DFT results

1. Ca7 Ge3 N2 in #65: r2SCAN V/N 22.2 Å3/atom
2. O12 W2 Y5 in #12: r2SCAN+U V/N 13.2 Å3/atom
3. Cl1 N1 Si1 in #29: r2SCAN+D4 V/N 17.5 Å3/atom
4. Bi1 Ti5 in #65: r2SCAN+rVV10 V/N 18.4 Å3/atom
5. Al2 In1 P3 in #36: r2SCAN V/N 22.1 Å3/atom
6. Sb4Te3Se3 in R3m: r2SCAN+D4 V/N 30.3 Å3/atom
7. BiSb3Se6 in R3m: HSE06+D3 V/N 26.0 Å3/atom
8. strontium indium oxide in #227: r2SCAN V/N 15.2 Å3/atom [measured: SrIn2O4 (Pnma): volume 13.10 Å³/atom (diffraction)]
9. Ge1 Te5 Y5 in #12: r2SCAN+rVV10 V/N 30.8 Å3/atom
10. LiVO3 in P21/c: r2SCAN V/N 11.7 Å3/atom
11. La2 O5 Re1 in #87: HSE06 V/N 15.0 Å3/atom
12. B2 ScCd in #221: r2SCAN V/N 21.8 Å3/atom